DFT results

[r2SCAN+SOC] AlHf2N [Immm, no. 71]: volume = 15.7 Å3/atom
[PET-OMat-S (machine-learned potential)] ordered In0.75Ga0.25P0.25Sb0.75 [Pm, no. 6]: volume = 32.3 Å3/atom
[PET-MAD-S 1.6 (machine-learned potential)] AlPPb [P3m1, no. 156]: volume = 25.7 Å3/atom
[r2SCAN+SOC] TiVGe2Si2 [F222]: volume = 14.1 Å3/atom
[MACE-MPA-0 (machine-learned potential)] InZrCu4 [F-43m]: volume = 14.8 Å3/atom
[HSE12s] Ba2Cu2In [Immm, no. 71] (remark: doubtful: this method may have relaxed the cell to another structure than the given one): volume = 30.9 Å3/atom
[LAK] Al3Mg2Rh [R-3m, no. 166]: volume = 16.8 Å3/atom
[HSE06 hybrid DFT] Ag4Al [Immm, no. 71]: volume = 17.2 Å3/atom
[SCAN+rVV10] SnMoS4 [Cm]: volume = 20.6 Å3/atom
[HSE06 hybrid DFT] H2HfTe [R3m, no. 160]: volume = 13.7 Å3/atom
[SG4] RbLi2ScAs2 [P-3m1]: volume = 22.0 Å3/atom
[r2SCAN meta-GGA] BaO18Sr5Zr6 [P-6m2, no. 187]: volume = 14.9 Å3/atom
[GGA-PBEsol] KLu2O6Ta [C2/m, no. 12]: volume = 13.3 Å3/atom
[DFT-LDA] CuMgZn2 [I4/mmm, no. 139]: volume = 13.6 Å3/atom
[HSE06 hybrid DFT] InTi2 [P63/mmc, no. 194]: volume = 18.3 Å3/atom
[HSE06 hybrid DFT] LaNi2P2 [I4/mmm, no. 139], external pressure of 5 GPa: volume = 14.6 Å3/atom [experiment: LaNi2P2 (I4/mmm) at ambient pressure: volume 15.47 Å³/atom (diffraction)]